PBE run on Cs2TlVF6 in Fm-3m, no. 225 finished: spin polarisation near the Fermi level = 100 %, maximum atom-resolved spin moment = 1.854 μB
PBEsol run on Li3Co2NiO6 in C2/m, -1.6% biaxial strain in the (001) plane finished: spin polarisation near the Fermi level = 39.73 %, maximum atom-resolved spin moment = 0.810 μB, strain energy per atom = 3.917 meV atom⁻¹, avg. in-plane stress (+ = tension) = -4.640 GPa
PBE+D3(BJ) run on NiPS3 in C2/m, +3.6% uniaxial strain along [010], other dimensions held (remark: not the ground state) finished: spin polarisation near the Fermi level = -1.86 %, maximum atom-resolved spin moment = 1.205 μB, strain energy per atom = 9.382 meV atom⁻¹, applied uniaxial stress (σ > 0 for tension) = 4.708 GPa [observed: unstrained NiPS3 (monoclinic layered honeycomb, C2/m): ordered moment 1.05 μB (for Ni, quoted from earlier experiment)]
rev-vdW-DF2 run on Pb2BiVO6 in P4/mmm, no. 123, at p = 6 GPa (remark: not the ground state) finished: spin polarisation near the Fermi level = 70.93 %, maximum atom-resolved spin moment = 0.982 μB
PBEsol run on FeOCl, sheet finished: spin polarisation near the Fermi level = -43.44 %, maximum atom-resolved spin moment = 3.407 μB
LDA run on V2W2Se7Te in P3m1, no. 156, at the lattice parameters of Ta2W2Se7Te (remark: doubtful: the smearing may have much effect on the result) finished: spin polarisation near the Fermi level = -14.11 %, maximum atom-resolved spin moment = 0.648 μB
vdW-DF run on TiVO4 in I-4m2, no. 119 (remark: doubtful: differences from other cells or methods may come from unequal k-meshes, smearings or other settings) finished: spin polarisation near the Fermi level = 98.62 %
LDA run on MoCoSi in F-43m, no. 216, at the lattice parameters of HfCoSi (remark: doubtful) finished: spin polarisation near the Fermi level = 31.72 %